formula  space group  case  method  remark  result  lab value
Ca4HgO5  I4/m  -  HSE06 hybrid DFT  -  calculated band gap 2.38 eV  -
La2GeCN4F2  C2/m  -  PET-MAD-S 1.6 (machine-learned potential)  -  shear modulus (Hill average) 29.72 GPa; Young's modulus (Hill average) 75.25 GPa; highest zone-centre vibration of the computed cell 1958 cm⁻¹; Poisson's ratio (Hill average) 0.266; longitudinal speed of sound in a polycrystal 4.292 km/s; transverse speed of sound in a polycrystal 2.423 km/s  -
Al3GaP2Sb2  Cm  -  DFT (PBEsol)  without LO-TO splitting  highest zone-center phonon 423 cm-1  -
Ba3Sr  P4/mmm  -  WC  -  mean Fermi velocity 3.797 10⁵ m/s  -
Ge2HfMo  R-3m  -  BEEF-vdW  -  formation energy -0.02 eV/atom  -
GeO8SiTi2  I-4m2  in the unit cell of Hf2SiGeO8  SevenNet-0 (machine-learned potential)  without LO-TO splitting  highest zone-center phonon 846 cm-1  -
Hg4S3Se  Cm  -  DFT (PBEsol)  -  volume 26.2 Å³/atom  -
TiZr2S3Se3  P3m1  -  r2SCAN+D3(BJ)  -  volume 22.9 Å³/atom  -
MgCdTe2  P-4m2  -1.5% biaxial strain in the (001) plane  r2SCAN meta-GGA  -  volume 34.1 Å³/atom  -
Cd2Ge  Fm-3m  -  r2SCAN meta-GGA  -  density of states within about 0.2 eV of the Fermi level 0.212 states/eV per atom; mean Fermi velocity 9.501 10⁵ m/s  -
Au2BaCaZn  I-4m2  -  r2SCAN meta-GGA  -  density 8.015 g/cm³; mean distance to the nearest neighbour 3.020 Å; lattice constant a 4.445 Å; lattice constant c 13.35 Å; mean distance from the Zn site to its 8 nearest neighbours 3.029 Å  -
Ge5Si3W4  Imm2  under an applied pressure of 5 GPa  r2SCAN+SOC  -  density of states within about 0.4 eV of the Fermi level 0.166 states/eV per atom  -
HfN3Nb2  P-6m2  -  r2SCAN meta-GGA  -  density of states within about 0.4 eV of the Fermi level 0.278 states/eV per atom  -
Ga4PSb3  P-4m2  -  r2SCAN+D3(BJ)-ATM  -  volume 26.2 Å³/atom  -
AlFe4Mn2Sn5  Immm  -  DFT (PBEsol)  -  bulk modulus 128 GPa  -
Ag4F3H  Pm-3m  -  DFT (PBEsol)  doubtful  mean electronic relative permittivity 9.422; long-wavelength refractive index (mean over directions) 3.070  -
alpha-sodium ferrite  R-3m  -  LDA+U  not the ground state  magnetic moment 1.25 μB/atom  saturation moment per atom 1.25 μB (in a saturating field, pulsed-field magnetization to 25 T)
Al4GaInPd4  C2/m  under an applied pressure of 6 GPa  DFT (PBEsol)  -  density of states within about 0.2 eV of the Fermi level 0.247 states/eV per atom  -
Al3BN2P2  P-4m2  under biaxial strain of +1.6% in the (001) plane  DFT-LDA  without LO-TO splitting  highest zone-center phonon 717 cm-1  -
Au2CsPSe4  I222  under an applied pressure of 1.5 GPa  DFT (PBEsol)  doubtful  mean electronic relative permittivity 7.753; long-wavelength refractive index (mean over directions) 2.784  -
CsAcSeTe  R3m  -  HSE06 hybrid DFT  -  calculated band gap 2.70 eV  -
La3NOS2  C2/m  -  r2SCAN+D4  doubtful: it includes the strain energy of another functional's geometry  formation energy -2.73 eV/atom  -
YZrSb  P4/nmm  -  PET-MAD-S 1.6 (machine-learned potential)  -  bulk modulus 73 GPa  -
CaGeN  P4/nmm  -  MACE-MPA-0 (machine-learned potential)  -  volume 16.0 Å³/atom  -
O8ScV2Y  I-4  -  r2SCAN meta-GGA  -  lattice constant a 4.941 Å; lattice constant c 10.91 Å; density 4.533 g/cm³; mean distance to the nearest neighbour 1.816 Å  -
NbO7Y3  Cmcm  -  B3LYP  -  volume 13.4 Å³/atom  -
NS  P21/c  at 1.5 GPa  rVV10  -  volume 15.6 Å³/atom  -
TiMoAgAl  Pmmm  -  r2SCAN meta-GGA  -  volume 15.6 Å³/atom  -
NbRb3SeTe3  R3m  under biaxial strain of -1.2% in the (0001) plane  r2SCAN meta-GGA  -  calculated smallest direct gap 1.459 eV  -
NbRhCo4  F-43m  -  r2SCAN+rVV10  -  density of states within about 0.2 eV of the Fermi level 0.984 states/eV per atom; spin polarisation near the Fermi level -55.21 %; largest spin moment on one atom 1.893 μB  -
BaCaH2N2  I4_1md  -  TASK  doubtful  hole mass (harmonic mean over directions) 0.927 m_e  -
HfPtSe6Sn  R3  under biaxial strain of +2.4% in the (0001) plane  HSEsol  -  calculated band gap 0.91 eV  -